First-principles data

With DFT (PBEsol), we obtain for A15 trivanadium silicide a Poisson's ratio (Hill average) of 0.406, a longitudinal speed of sound in a polycrystal of 6.659 km/s, a transverse speed of sound in a polycrystal of 2.651 km/s and an elastic Debye temperature of 384.5 K. In experiments on V3Si (Pm-3n), the Poisson's ratio is 0.298, the longitudinal speed of sound is 7.116 km/s (ultrasonic), the transverse speed of sound is 3.82 km/s (by ultrasound) and the Debye temperature is 330 K.
With DFT (PBEsol), we obtain for rock-salt silver chloride a Poisson's ratio (Hill average) of 0.434, a longitudinal speed of sound in a polycrystal of 3.377 km/s, a transverse speed of sound in a polycrystal of 1.150 km/s and an elastic Debye temperature of 142.9 K. In the lab, AgCl (Fm-3m) shows a Poisson's ratio of 0.41 (cerargyrite), a longitudinal speed of sound of 3.114 km/s (rock salt, 295 K, Hill average of single-crystal elastic constants, ultrasonic pulse), a transverse speed of sound of 1.206 km/s (rock salt, 300 K, Hill average of single-crystal constants, ultrasonic pulse) and a Debye temperature of 161 K (single crystal, from elastic constants).
Calculations on zinc-blende GaAs in F-43m with DFT (PBEsol) yield a Poisson's ratio (Hill average) of 0.243, a Vickers hardness (empirical estimate) of 6.502 GPa, a longitudinal speed of sound in a polycrystal of 4.891 km/s, a transverse speed of sound in a polycrystal of 2.851 km/s and an elastic Debye temperature of 332.7 K. In experiments on it, the Poisson's ratio is 0.24, the Knoop hardness is 7.35 GPa (300 K), the longitudinal speed of sound is 5.15 km/s (acoustic velocity for backward Brillouin scattering), the transverse speed of sound is 3.35 km/s (single crystal, 300 K, piezoelectrically active shear mode) and the Debye temperature is 348 K (zinc blende, from elastic constants).
With PET-OMAD-S (machine-learned potential), we obtain for YHg in Pm$\bar{3}$m, cubic a Poisson's ratio (Hill average) of 0.325, a longitudinal speed of sound in a polycrystal of 3.241 km/s, a transverse speed of sound in a polycrystal of 1.651 km/s and an elastic Debye temperature of 189.5 K.
Calculations on rock-salt sodium chloride in Fm$\bar{3}$m, cubic with DFT (PBEsol) yield a Poisson's ratio (Hill average) of 0.257, a longitudinal speed of sound in a polycrystal of 4.641 km/s, a transverse speed of sound in a polycrystal of 2.655 km/s and an elastic Debye temperature of 314.0 K. In experiments on NaCl (Fm-3m), the Poisson's ratio is 0.256 (300 K, isotropic, derived from measured elastic moduli), the longitudinal speed of sound is 4.556 km/s (B1 rock salt, 300 K, ultrasonic measurement on single crystals), the transverse speed of sound is 2.71 km/s (rock salt) and the Debye temperature is 308 K (mostly from low-temperature calorimetry).
Calculations on Cr$_3$Ga in Pm$\bar{3}$n, cubic with DFT (PBEsol) yield a Poisson's ratio (Hill average) of 0.270, a longitudinal speed of sound in a polycrystal of 7.186 km/s, a transverse speed of sound in a polycrystal of 4.035 km/s and an elastic Debye temperature of 589.6 K.
With DFT (PBEsol), we obtain for cubic boron phosphide (at 5 GPa) a Poisson's ratio (Hill average) of 0.152, a longitudinal speed of sound in a polycrystal of 11.58 km/s, a transverse speed of sound in a polycrystal of 7.417 km/s and an elastic Debye temperature of 1084 K. When BP (F-43m) at ambient pressure is measured, the Poisson's ratio is 0.19 and the Debye temperature is 985 K.
With r2SCAN meta-GGA, we obtain for TiNbCu$_2$ in Pmmm, orthorhombic a Poisson's ratio (Hill average) of 0.366, a longitudinal speed of sound in a polycrystal of 5.264 km/s, a transverse speed of sound in a polycrystal of 2.422 km/s and an elastic Debye temperature of 334.2 K.